HgSnSe2 in No. 8; HSE06@PBE; calculated VBM–CBM gap 0.53 eV
CaMg2Bi2 in P-3m1, (0001) surface, 22.8 Å film; HSE06@PBE; calculated VBM–CBM gap 1.24 eV
LiNbS3 in R-3, (11-20) surface, 12.3 Å film; HSE06@PBE; calculated VBM–CBM gap 2.03 eV
Al3GaO6 in R3; PBE; calculated VBM–CBM gap 4.53 eV [experimental value: Al3GaO6 (alloy, R-3c): band gap = 7.88 eV (film, XPS energy-loss onset)]